Calculated properties

wurtzite-derived magnesium germanium nitride by Boltzmann equation in r²SCAN → relative coherence contribution to the lattice thermal conductivity at 300 K (r2SCAN) 0.00 %, max-to-min anisotropy ratio of the phonon thermal conductivity at 300 K from r²SCAN BTE calculations 1.08, lattice thermal conductivity along the least conductive direction at 300 K (BTE, r2SCAN) 62.50 W/(m K), mean relative phonon linewidth at 300 K (r2SCAN) 0.4 %, κl,avg (300 K, phonon BTE, r2SCAN) 65.40 W/(m K)
MoGe2 in P6222 by HSE06 → calculated direct band gap 0.79 eV
BaSn7S8 in Cm, temperature: 600, bands: hse06, carriers: holes, doping: 19 by phonons at Γ and the response to a field (r²SCAN+rVV10) → AMSET input static dielectric constant ε0 23.7, effective polar optical phonon energy ħω_po 28 meV
2H-cuprous chromite by r²SCAN+U → formation enthalpy -1.76 eV atom⁻¹ [experimental value: CuCrO2 (delafossite 3R, R-3m): formation enthalpy = -670.8 kJ/mol, or -1.738 eV/atom (powder, 298 K, third-law analysis of literature emf data with measured heat capacity)]